Simulation summary

HSE06+D3 run on AlGaTe2 (R3m) finished: magnetic moment per atom = 0.00 Bohr magnetons per atom
r²SCAN+rVV10 run on BaCsNbSb8Ti5 (Fmm2) finished: mass per unit volume = 6.43 g cm⁻³, crystal binding energy relative to isolated atoms = 4.20 eV/atom, electronic density of states at the Fermi level N(E_F) = 0.363 per eV per atom
r²SCAN run on TiTa2O6 (P42/mnm) finished: mass per unit volume = 8.06 g cm⁻³, energy relative to competing phases = 24 meV per atom, crystal binding energy relative to isolated atoms = 7.23 eV/atom, electronic density of states at the Fermi level N(E_F) = 0.07 per eV per atom
r²SCAN0 run on LaO32Sr16Zr7 (P-1) finished: formation energy = -3.34 eV/atom
r²SCAN run on SrZrN2 (R-3m), no spin finished: mass per unit volume = 5.89 g cm⁻³, crystal binding energy relative to isolated atoms = 5.82 eV/atom
r²SCAN run on AuO4Pa (I4/mcm) finished: magnetic moment per atom = 0.00 Bohr magnetons per atom
r²SCAN+rVV10 run on Pb2Se3 (C2/m) finished: volume per atom = 29.6 Å3/atom
PBEsol run on C3Nb2Th (Immm), face: (0 0 1) finished: (001) surface energy (lowest-energy termination) = 1.27 J m-2, work function of the most stable (001) termination = 2.70 eV
the study of a defect (r²SCAN, against HSE06's band edges) run on α-quartz O2Si (P3121), hydrogen in an interstitial position finished: E_f(defect) at E_F = (E_V + E_C)/2 for the most favorable chemical potentials = 1.87 eV
revTPSS run on Hf5S8Y (Cm) finished: mass per unit volume = 7.43 g cm⁻³, electronic density of states at the Fermi level N(E_F) = 0.32 per eV per atom
HSE06 run on Cu3LiS7Si2Zn (P1) finished: magnetic moment per atom = 0.00 Bohr magnetons per atom
r²SCAN run on Al13Ge2Zr5 (Immm), (100) surface finished: surface formation energy = 1.68 J m-2
PBEsol run on Nb2CoOsSn2 (I-42d), (110) surface, no spin finished: work function φ = 4.37 eV
r²SCAN+rVV10 run on AsRhSe (P213), (201) surface finished: surface formation energy = 1.65 J m-2
r²SCAN's bands and phonons, by Fröhlich's formula run on wurtzite OZn finished: larger of the electron and hole Fröhlich coupling constants, using r2SCAN phonons = 2.0
r²SCAN run on AgGa7Gd8O24 (P21/c) (remark: the magnetic order is undecided) finished: magnetic moment per atom = 0.00 Bohr magnetons per atom
r²SCAN+rVV10 run on chalcopyrite AlAs2Ga (I-42d) finished: mass per unit volume = 4.52 g cm⁻³, energy relative to competing phases = 4 meV per atom, crystal binding energy relative to isolated atoms = 3.74 eV/atom
r²SCAN run on O2RbSc (Pna21) finished: magnetic moment per atom = 0.00 Bohr magnetons per atom
r²SCAN run on As6BeSi3Zn2 (Pna21) finished: mass per unit volume = 4.52 g cm⁻³, energy relative to competing phases = 18 meV per atom, crystal binding energy relative to isolated atoms = 3.43 eV/atom
r²SCAN+rVV10 run on PbSiO3 (C2/c) finished: calculated electronic band gap = 3.48 eV
HSE06 run on Cu3VTe2Se2 (Cmm2) finished: calculated electronic band gap = 1.21 eV
r²SCAN run on Mo3O8Zr (P3m1) finished: electron self-trapping energy = 0.06 eV, separation between the self-trapped electron level and the bottom of the conduction band = 0.61 eV
r²SCAN run on C3Ta4 (R3m) finished: magnetic moment per atom = 0.00 Bohr magnetons per atom
r²SCAN run on orthorhombic La4Ni3O10 (Cmce) finished: volume per atom = 12.2 Å3/atom [measured: volume = 12.16 Å³/atom (diffraction)]